Q: What does GGA-PBE give for WC-type NbN (P-6m2)?
A: The atomic volume is 11 Å3/atom.
In the lab, NbN (P-6m2) shows a volume of 10.44 Å³/atom (diffraction).

Q: What does GGA-PBEsol give for KCaHfNbO6 (F-43m)?
A: The atomic volume is 13 Å3/atom.

Q: What does PET-OMat-S (machine-learned potential) give for CdPbSe2 (P4/mmm, tetragonal) (at 4 GPa)?
A: The atomic volume is 25 Å3/atom.

Task: estimate the GGA-PBE result for ScAgO3 (P6_3cm, hexagonal) (at 4 GPa).
Answer: atomic volume 12 Å3/atom

Q: What does GFN1-xTB (tight binding) give for SnSi5Ge6 (C2) (-1% biaxial strain in the (010) plane)?
A: The atomic volume is 24 Å3/atom.

Q: What does GGA-PBE give for TaNb2C3 (Immm, orthorhombic)?
A: The atomic volume is 11 Å3/atom.

Q: What does PBE+U give for EuRhP (P2_13, cubic)?
A: The atomic volume is 21 Å3/atom.

Task: estimate the DFT-LDA result for Ag2H (P-3m1, trigonal).
Answer: atomic volume 12 Å3/atom

Task: estimate the rigid-ion Morse (force field) result for K2NiF4-type Sr2ZrO4 (-1.6% uniaxial strain along [001]).
Answer: atomic volume 16 Å3/atom

Task: estimate the DFT-LDA result for ordered Ta0.5Nb0.5MoC (P3m1, trigonal) (P3m1 order with 20% unlike pairs).
Answer: atomic volume 13 Å3/atom

Q: What does GGA-PBEsol give for GeGa2Se2Te2 (I-4m2, tetragonal)?
A: The atomic volume is 24 Å3/atom.

Task: estimate the r²SCAN result for NaLaZr2O6 (I-42m, tetragonal).
Answer: atomic volume 14 Å3/atom

Q: What does DFT-LDA give for Sc2InN3 (I4/mmm, tetragonal)?
A: The atomic volume is 11 Å3/atom.

Task: estimate the r²SCAN result for ZrO2 (Pca21) (+1.2% uniaxial strain along [100]).
Answer: atomic volume 11 Å3/atom
Experimentally, unstrained ZrO2 (Pca21) has a volume of 11.28 Å³/atom (diffraction).

Q: What does PBEsol+U give for MgCrO4 (Cmcm)?
A: The atomic volume is 12 Å3/atom.
When it is measured, the volume is 11.78 Å³/atom (diffraction).

Task: estimate the PET-OMAD-S (machine-learned potential) result for Ge6SiC5 (Cm, monoclinic).
Answer: atomic volume 13 Å3/atom

Q: What does GGA-PBE give for rutile-type CaBr2 (at 1 GPa)?
A: The atomic volume is 33 Å3/atom.
In the lab, CaBr2 (Pnnm) at ambient pressure shows a volume of 32.74 Å³/atom (diffraction).

Q: What does GGA-PBE give for wurtzite CuCl (P6_3mc, hexagonal) (-3% biaxial strain in the (0001) plane)?
A: The atomic volume is 20 Å3/atom.
Measurements on unstrained CuCl (P63mc) find a volume of 21.25 Å³/atom (diffraction).

Task: estimate the SevenNet-l3i5 (machine-learned potential) result for Pb2HfNbO6 (P4/mmm).
Answer: atomic volume 14 Å3/atom

Task: estimate the revPBE result for ordered Mg0.5Zn0.5O (R3m, rhombohedral).
Answer: atomic volume 13 Å3/atom

Q: What does GGA-PBE give for Cs2AuInBr6 (Fm-3m) (at 1.5 GPa)?
A: The atomic volume is 33 Å3/atom.

Task: estimate the MACE-MPA-0 (machine-learned potential) result for Pb2SnSSe2 (Immm, orthorhombic).
Answer: atomic volume 29 Å3/atom

Task: estimate the GGA-PBEsol result for Sn2PbSi (R3m, rhombohedral).
Answer: atomic volume 32 Å3/atom

Task: estimate the PET-OMAD-S (machine-learned potential) result for hexagonal close-packed Ru (at 6 GPa).
Answer: atomic volume 13 Å3/atom
In the lab, Ru (P63/mmc) at ambient pressure shows a volume of 13.55 Å³/atom (diffraction).

Task: estimate the MACE-MPA-0 (machine-learned potential) result for MnFe2 (C2/m, monoclinic).
Answer: atomic volume 11 Å3/atom

Task: estimate the MACE-MPA-0 (machine-learned potential) result for Mn6ZnGaC2 (P4/mmm).
Answer: atomic volume 12 Å3/atom

Q: What does GGA-PBE give for IrCu3 (R-3m, rhombohedral)?
A: The atomic volume is 13 Å3/atom.

Task: estimate the PBE+D3 result for rock-salt SrSe (Fm-3m, cubic).
Answer: atomic volume 31 Å3/atom
In the lab, it shows a volume of 30.23 Å³/atom (diffraction).

Q: What does GGA-PBE give for Ir3ZnN (Pm-3m, cubic)?
A: The atomic volume is 14 Å3/atom.

Q: What does PBE+D3(BJ) give for TaNb2VO10 (Pm, monoclinic) (-0.75% uniaxial strain along [100])?
A: The atomic volume is 12 Å3/atom.

Task: estimate the optB86b-vdW result for Sc4Al3Ru (Im-3m).
Answer: atomic volume 18 Å3/atom

Q: What does GGA-PBEsol give for zinc-blende Sn0.5Ge0.5 (at 6 GPa)?
A: The atomic volume is 26 Å3/atom.